- indium hafnium oxide In2Hf2O7 in C2/m, (010)-oriented surface, 9.0 Å film: PBE (remark: doubtful: it includes the strain energy of another functional's geometry) specific surface energy 0.85 J/m^2
- HfTiSi4 in F222: PBEsol unit-cell parameter a 4.891 Å, unit cell dimension b 8.376 Å, c 8.683 Å, density 6.325 g/cc, mean distance to the closest neighbouring atom 2.574 Å, shortest interatomic distance d_min 2.559 Å
- GeSiO4 in P21212, (010) surface, 9.4 Å film: MS2 EA 4.14 eV
- AuIn intermetallic in P4/mmm, (110)-oriented surface, 13.0 Å film: PBEsol specific surface energy 0.47 J/m^2
- AgIn intermetallic in P3m1, (11-20)-oriented surface, 6.2 Å film: PBEsol (remark: doubtful) average DOS within approximately ±0.2 eV of the Fermi level 0.287 states/eV per atom
- In2Ga4P3As3 in P1: r2SCAN GH 43.86 GPa, polycrystalline Young's modulus (Hill) 109.7 GPa, Poisson's ratio (Voigt–Reuss–Hill average) 0.250, Vickers hardness HV from an empirical formula 6.623 GPa, polycrystalline longitudinal elastic wave velocity vl 5.168 km s⁻¹, speed of sound (shear waves, polycrystal) 2.983 km s⁻¹
- (0001) α-lithium antimonide surface, 8.3 Å film: PBE0@PBE calculated bandgap energy 2.28 eV; vs lab value: Li3Sb (hexagonal, P63/mmc): band gap = 1.0 eV (n-type photocathode)
- Ba4HfZrPb2O12 in I4/mmm: AM05 calculated bandgap energy 0.55 eV
- HfSn3Te6S2, sheet: r2SCAN mean distance to the closest neighbouring atom 2.757 Å, thickness between the outermost atoms 3.840 Å, unit-cell parameter a 3.920 Å, unit cell dimension b 14.08 Å, average distance between S and its 3 nearest neighbours 2.630 Å, average distance between Te and its 3 nearest neighbours 2.936 Å
- ordered In0.5Ga0.5N in P3m1: PBEsol unit-cell parameter a 3.354 Å, c 16.50 Å
- hafnium tungsten titanium oxide HfWTi2O8 in Pmm2, Bi on the Ti site (Bi_Ti) (site 1 of 2), 1 in 4: WC (remark: doubtful: it includes the strain energy of another functional's geometry) ΔE_sub 5.73 eV
- (010) Cd2Zn2Se3Te surface in Cm, 10.5 Å film: PBE+D3 EA 3.97 eV
- rock-salt magnesium oxide, neutral H interstitial (H_i), 32-atom cell: r2SCAN M_tot per cell 1 Bohr magnetons, max. atomic spin moment ms 0.299 Bohr magnetons
- ordered Mg0.125Zn0.875O in P3m1, N on the O site (N_O) (site 8 of 8), 12.5% N: HSE06 calculated energy gap between occupied and unoccupied states 0.000 eV
- (100) disilicon carbide surface in Imm2, 4.8 Å film: PBEsol average DOS within approximately ±0.2 eV of the Fermi level 0.535 states/eV per atom
- WC-type vanadium nitride: PBEsol heat of formation -1.41 eV/atom; vs lab value: VN (Fm-3m): formation enthalpy = -217.9 kJ/mol (298 K, Kubaschewski thermochemical tables)
- (001) PdSeS surface in P2_1/c, 8.5 Å film: PW91 work function Φ 4.92 eV
- Mo3Mn3Pt2 in P-6m2, Ga substituting for Pt (site 1 of 2), 16.7% Ga: PBEsol unit-cell parameter a 5.434 Å, c 4.220 Å, average bond length at the dopant site (12 nearest neighbors) 2.700 Å, volume change per atom -0.212 %
- TiP-type ZrAs in P63/mmc, neutral Zr vacancy, 32-atom cell, As-rich: LDA (remark: doubtful: it includes the strain energy of another functional's geometry) E_form 1.08 eV
- Ru2Pt intermetallic in Immm, (010)-oriented surface, 9.6 Å film: LDA+SOC work function Φ 5.36 eV
- orthorhombic chromium vanadate: PBEsol atomic volume 11.4 Å³ per atom; vs lab value: volume = 11.38 Å³/atom (diffraction)
- magnesium orthogermanate in Imma, neutral O vacancy (V_O) (site 4 of 4), 28-atom cell, from the pure elements: SevenNet-0 (machine-learned potential) E_form 4.58 eV
- (001) MoGeSi surface in Cmcm, 11.6 Å film: optB88-vdW average DOS within approximately ±0.2 eV of the Fermi level 0.566 states/eV per atom
- ordered GaP0.5As0.5 in P3m1, S on the P site (S_P), 25% S: PBEsol unit-cell parameter a 3.947 Å, c 6.397 Å, average bond length at the dopant site (4 nearest neighbors) 2.461 Å, volume change per atom 1.202 %